Benchmark for C3H4N2S (Pbca)

### Volume
| source | value | notes |
|---|---|---|
| r²SCAN+rVV10 | 10.23 Å³/atom | calculated |
| lab | 10.63 Å³/atom | 100 K, diffraction |